1. LiAsP2O7 in P2_1, start: r²SCAN: G0W0@r2SCAN least direct gap by G0W0 from r2SCAN 8.01 eV, excess of the least direct gap over the band gap by G0W0 from r2SCAN 0.11 eV
2. aluminum tetraoxycarbide in I-4: an optimally tuned hybrid (PBE-based) calculated excess of the least direct gap over the band gap, by the optimally tuned hybrid 0.42 eV, tuned share of exact exchange at short range 29.7 %, spread of the Wannier function that it's tuned on 3.93 Å²
3. Rb2SeCl4 in P4/mmm: DD-RSH-CAM with spin-orbit coupling calculated band gap 4.84 eV
4. ZnBa2P2 in Ibam: DFT (r2SCAN) static permittivity behind the polarons 20.8
5. fcc palladium hydride: DFT (r2SCAN) volume 8.7 Å³ per atom [experiment: volume = 8.12 Å³/atom (diffraction)]
6. 2H-YCuO2 in P63/mmc: hybrid DFT (HSE06) static permittivity 9.7
7. HgO in C2/c: DFT (r2SCAN) electronic permittivity 5.74
8. ReSnAs in C2/m: r2SCAN+rVV10 net moment 0.00 μB per atom
9. rubidium dititanate in C2/m: r2SCAN+rVV10 density 3.43 g/cm³, energy above competing phases 51 meV/atom, cohesive energy 5.76 eV/atom
10. thiospinel Ir2CuS4: r2SCAN, from the optical spectrum plasma energy of the free electrons 2.26 eV
11. niobium oxydichloride in C2: vdW-DF-cx density 3.64 g/cm³, energy above competing phases -35 meV/atom
12. Bi2Ba2Te in Immm: r2SCAN+rVV10 volume 39.6 Å³ per atom
13. ScAlSe3 in C2/m: r2SCAN+rVV10 static permittivity 10.8
14. KGaO2 in Ima2: DD-r2SCANH with spin-orbit coupling excess of the least direct gap over the band gap by DD-r2SCANH 0.00 eV
15. cubic spinel zinc gallate: a calculation of effective masses (r2SCAN on HSE06's structure, without spin-orbit coupling) hole mass in the lightest direction 2.07 mₑ, hole mass in the heaviest direction 2.07 mₑ, holes' distance to the next band at their edge 0.37 eV, electrons' least distance to the next band, among the states near their edge 3.54 eV, holes' least distance to the next band, among the states near their edge 0.00 eV, distance from the electrons' edge to the other spin's 0.00 eV
16. KPt5C11N11 in C2: hybrid DFT (HSE06) calculated least direct gap 4.20 eV, calculated band gap with spin-orbit coupling 3.87 eV
17. AlInTeO6 in P312: DFT (r2SCAN) volume 11.1 Å³ per atom
18. Hf2SeBr5 in Cm: rev-vdW-DF2 net moment 0.00 μB per atom
19. Nb4TaTe4 in I4/m: DFT (r2SCAN) energy of formation -0.43 eV per atom
20. AuSr in Pnma: DFT (PBEsol) net moment 0.00 μB per atom
21. ZnCuPd2 in Fm-3m: DFT (r2SCAN) phonon-limited resistivity at 300 K along the best direction in r2SCAN 2.70 μΩ cm, ratio of the highest to the lowest resistivity by direction in r2SCAN 1, phonon-limited resistivity at 77 K by Ziman's formula in r2SCAN 0.47 μΩ cm, rise of the phonon-limited resistivity with temperature at 300 K in r2SCAN 0.355 % per K, Drude lifetime of the electrons at 300 K in r2SCAN 52.6 fs, plasma energy in r2SCAN 5.86 eV
22. Lu3SbO6 in R3: r2SCAN+rVV10 volume 13.8 Å³ per atom
23. Mg2Er Laves phase: DFT (r2SCAN) (remark: 4f moments left out) net moment 0.00 μB per atom
24. NiAl in P213: DFT (r2SCAN) resistivity at 300 K 22.4 μΩ cm [experiment: NiAl (Pm-3m): resistivity = 9.3 μΩ cm (300 K)]
25. PbFCl-type barium chloride fluoride: r2SCAN+rVV10 highest vibration at Γ, without the longitudinal shift 291 cm⁻¹, strongest Raman line between 120 and 400 cm⁻¹ 255 cm⁻¹, scattering efficiency of the strongest Raman line between 120 and 400 cm⁻¹ 24.3 10⁻⁹ per cm and steradian, scattering efficiency of all the Raman lines between 120 and 400 cm⁻¹, longitudinal ones aside 71.0 10⁻⁹ per cm and steradian, share of the strongest Raman line between 120 and 400 cm⁻¹ in the spectrum's area 33 %
26. WKRbO4 in P3m1: DFT (r2SCAN) (remark: without LO-TO splitting) top optical phonon 955 cm⁻¹
27. Zr6TcSb2 in P-62m: DFT (PBEsol) volume 21.1 Å³ per atom
28. Ni2TlSe3 in R-3m: r2SCAN+rVV10 lowest optical vibration at Γ 47 cm⁻¹, highest vibration at Γ, with the longitudinal shift 298 cm⁻¹
29. magnesium boron nitride in P-6m2: hybrid DFT (HSE06) calculated band gap 2.55 eV
30. SnThTe4 in Cmc2_1: hybrid DFT (HSE06) calculated band gap 1.13 eV
31. InBiTl2S4 in P2/m: DFT (r2SCAN) volume 25.9 Å³ per atom
32. KBiI4O12 in P2_12_12: r2SCAN+rVV10 volume 15.2 Å³ per atom